Calculated properties

r2SCAN predicts that Hf1 O5 Y2 (Pnma, orthorhombic) has a formation energy of -3.8 eV/atom.
r2SCAN predicts that Ba1 O4 Pd2 (I4$_{1}$/a, tetragonal) has a net magnetic moment of 0.3 μB/atom.
r2SCAN gives PbSb2O6-type CaSb2O6 (P-31m) a volume of 13 Å³/atom. Experimentally, it has a volume of 13.27 Å³/atom (294 K, diffraction).
DD-r²SCANH with spin-orbit coupling gives Al2 Cu2 Se3 Te1 (C2, monoclinic) an excess of the least direct gap over the band gap by DD-r2SCANH of 0.00 eV.
r2SCAN gives Al2 Au1 Th1 (Cmcm, orthorhombic) a volume of 21 Å³/atom.
r2SCAN gives Ge1 La4 Te3(100) surface (I4/mmm, tetragonal) a work function of 2.8 eV.
r2SCAN gives Mn1 Si1 V6 (Pm$\bar{3}$, cubic) a volume of 13 Å³/atom.
derived from AMSET without the carriers' screening of phonons (r²SCAN's bands fitted to HSE06's, with spin-orbit coupling), and from the phonons' Boltzmann equation (r²SCAN) predicts that Cu2 In2 S6 Si1 (C2, monoclinic) (temperature: 600, bands: hse06, carriers: holes, doping: 19) has a peak figure of merit with holes at 600 K for the lattice scaled from 300 K of 0.176.
r2SCAN predicts that MgGeAs2 (I-42d) has a calculated least direct gap of 1.17 eV.
r2SCAN gives B3 C4 Tm4 (P$\bar{1}$, triclinic) a bulk modulus of 136 GPa.
r²SCANh predicts that Cd1 Li2 O4 Ti1 (P2/c, monoclinic) has a static dielectric constant of 54.
r2SCAN gives Nb5Rh (Cmmm) a mean ε2 of the transitions between bands from 800 to 2500 nm of 67.4, a mean absorption of a small sphere in water from 700 to 1350 nm of 2.6 μm² per μm³ and a mean absorption of a small sphere in water from 400 to 700 nm of 12.1 μm² per μm³.
r²SCAN, for the best-conducting or the mean polarisation predicts that NaCl-type TbSb (remark: above a zero of ε1 at 0.55 eV that is too damped to count) has an energy of the lowest plasmon for the best-conducting or the mean polarisation of 15.12 eV.
r²SCAN, Reuss's bound at 300 K predicts that As4 Cd1 Ga4 S1 (R3m, rhombohedral) has a Reuss bulk modulus at 300 K by r2SCAN of 67.7 GPa.
r2SCAN predicts that Ba1 In2 Rh1 (Cmcm, orthorhombic) has a net magnetic moment of 0.0 μB/atom.
r²SCAN+D4 gives Te2 Ti3 (I4/mmm, tetragonal) a bulk modulus of 45 GPa.